[DFT-PBEsol] monoclinic Pb2Ti4O9F2 (space group C2/m), -2% biaxial strain in the (010) plane: conduction-band effective mass = 1.61 m0
[rev-vdW-DF2] hexagonal Sb2Si3S9 (space group P63/m), -2% biaxial strain in the (0001) plane: conduction-band effective mass = 0.79 m0
[r2SCAN+D3(BJ)] InAl3P2SbAs (space group Cm) (remark: doubtful): conduction-band effective mass = 0.17 m0
[DFT-r2SCAN] monoclinic GaAl5P4As2 (space group Cm), +2% biaxial strain in the (001) plane, other dimensions held: conduction-band effective mass = 0.25 m0
[DFT-HSE06] tetragonal Pb5CdSe3S3 (space group P4/mmm): conduction-band effective mass = 0.22 m0
[optB88-vdW] MgO (space group Pm-3m), at 16 GPa: conduction-band effective mass = 0.29 m0
[AK13] AsOF (space group P21), -1% biaxial strain in the (010) plane: conduction-band effective mass = 1.42 m0
[rVV10] orthorhombic Ta2Se5 (space group Pmmn), -2% biaxial strain in the (001) plane: conduction-band effective mass = 0.35 m0
[DFT-r2SCAN] orthorhombic Cd3Mg2Se4Te (space group Imm2): conduction-band effective mass = 0.15 m0
[rVV10] monoclinic C7H13ClN2O5 (space group P21/c), +3.6% shear strain between [001] and [010]: conduction-band effective mass = 3.64 m0
[DFT-r2SCAN] orthorhombic Sc2TaN3O (space group Immm): conduction-band effective mass = 0.24 m0
[DFT-HSE06] tetragonal Sr2CuGaO3S (space group P4/nmm): conduction-band effective mass = 0.30 m0
[DFT-HSE06] hexagonal ZnSe (space group P63mc), on the lattice of ZnS: conduction-band effective mass = 0.15 m0; vs observed: unstrained ZnSe (F-43m): electron mass = 0.13 m_e
[DFT-r2SCAN] monoclinic GeO2 (space group C2/m), +1% uniaxial strain along [001]: conduction-band effective mass = 0.53 m0
[DFT-r2SCAN] monoclinic InSbTe2 (space group C2/m): conduction-band effective mass = 0.11 m0
[DFT-PBEsol] monoclinic Ga2Si2O7 (space group C2/m), -3.6% uniaxial strain along [001], other dimensions held: conduction-band effective mass = 0.39 m0
[DFT-PBEsol] rhombohedral TlPbBr3 (space group R-3c): conduction-band effective mass = 0.69 m0
[DFT (LDA)] CdSnO3 (space group R-3c): conduction-band effective mass = 0.13 m0
[MS-PBEl] vacancy-ordered double perovskite Rb2PtCl6: conduction-band effective mass = 0.79 m0
[DFT-r2SCAN] cubic Sr2ScAuO6 (space group Fm-3m), at 9 GPa (remark: doubtful): conduction-band effective mass = 0.49 m0
[DFT-HSE06] rhombohedral Y6WS12 (space group R-3), -0.8% biaxial strain in the (0001) plane: conduction-band effective mass = 0.79 m0
[rVV10] perfluoronaphthalene (C10F8), +1.6% uniaxial strain along [010] (remark: doubtful): conduction-band effective mass = 7.48 m0
[BLYP+D3] tetragonal K2MgGeS4 (space group I-42m): conduction-band effective mass = 0.80 m0
[rVV10] C7H16F3NO3S (space group P-1), at 1 GPa (remark: doubtful: the cell isn't fully relaxed): conduction-band effective mass = 1.21 m0